Simulation summary

| formula | symmetry | system | experiment | functional | remark | theoretical band gap [eV] |
|---|---|---|---|---|---|---|
| AuAg3In | R3m | (11-20) surface, 10.4 Å film | - | r2SCAN meta-GGA | - | 0.0 |
| tetragonal TiRh8 | I4/mmm, no. 139 | - | - | HSE06 hybrid DFT | - | 0.0 |
| LaCoPdP2 | - | film with its surfaces parallel to the (110) planes, thickness ≈ 8 Å, indexed as {100} in the underlying tetragonal cell, Ni substituted for the outermost Co | - | HSE06 hybrid DFT | - | 0.0 |
| rhombohedral MnS2 | R-3m, no. 166 | two-dimensional (2D) nanosheet, 2-layer-thick film | bulk MnS2 (Pa-3): band gap = 2.0 eV (approximate value quoted from Zhou et al.) | DFT-LDA | - | 0.0 |
| monoclinic K2Li2ThS4 | C2/m, no. 12 | (010) facet, 6.2 Å thick | - | HISS | - | 2.6 |
| HfCuGe2 | P4/nmm | (101) surface, 10.4 Å film | bulk HfCuGe2 (P4/nmm): band gap = 0 eV (a metal, no gap) | rev-vdW-DF2 | - | 0.0 |
| Nb2Te3 | C2/m | - | - | optB88-vdW | - | 0.0 |
| 1T-PtSe2 | P-3m1 | - | PtSe2 (1T, P-3m1): band gap = 0.62 eV (film, bilayer, scanning tunneling spectroscopy) | SCAN+rVV10 | doubtful: so small a gap may close between the k-points | 0.1 |
| Au8Zn2Sn | C2/m | (100) surface, 7.1 Å film | - | vdW-DF-cx | - | 0.0 |
| trigonal La2Pd6Sn | P-3m1, no. 164 | (10-11) facet, 11.6 Å thick | - | mBEEF | - | 0.0 |
| AlSnO3 | P-31m | (10-10) surface, 8.6 Å film | - | r2SCAN+D3(BJ)-ATM | - | 2.7 |
| Mn3Ga | P63/mmc | (10-10) surface, 8.8 Å film | bulk Mn3Ga (tetragonal DO22, I4/mmm): band gap = 0 eV (a metal, no gap) | HSE06 hybrid DFT | not the ground state | 0.0 |
| rhombohedral Na2PtI6 | R-3, no. 148 | - | - | r2SCAN+D3(BJ) | - | 1.2 |
| monoclinic Pb3S2I2 | C2/m, no. 12 | - | - | r2SCAN meta-GGA | - | 1.8 |
| MgRuGa | - | (100) film, about 10 Å thick (on the ordered crystal's own axes) | - | HISS | - | 0.0 |
| Cu2GeSSe2 | Cmc21 | - | - | r2SCAN+rVV10 | - | 0.3 |